Calculated properties

Crystal  Symmetry  Method  Result  experiment
tetragonal PdHgLiF₆  P4₂nm  DFT-r2SCAN  magnetic moment on the palladium atom 0.62 μB  -
tetragonal Pt₅MnSi  P4/mmm  DFT-r2SCAN  magnetic moment on the manganese atom 4.10 μB; magnetic moment on the silicon atom -0.04 μB  -
Zn2Cr3O8  P63mc  r2SCAN+U  magnetic moment on the chromium atom 1.81 μB  -
MnNiGe  P4/nmm  DFT-r2SCAN  magnetic moment on the manganese atom 3.53 μB; magnetic moment on the nickel atom -0.19 μB; magnetic moment on the germanium atom -0.13 μB  MnNiGe (Pnma): ordered moment = 2.8 μB (for Mn)
monoclinic Eu₂FeB₂O₆  C2/m  r2SCAN+U  magnetic moment on the europium atom 6.75 μB; magnetic moment on the iron atom -3.44 μB  -
rhombohedral Cr₂MnGeS₆  R3  DFT-r2SCAN  magnetic moment on the manganese atom -4.12 μB  -
rhombohedral PdFe₃Cu₂O₈  R3̄m  r2SCAN+U  magnetic moment on the copper atom -0.31 μB; magnetic moment on the iron atom 3.98 μB; magnetic moment on the palladium atom 0.04 μB  -
triclinic C₁₆H₂₈N₁₀NiO₁₀  P1̄  r2SCAN+rVV10  magnetic moment on the nickel atom 1.69 μB  -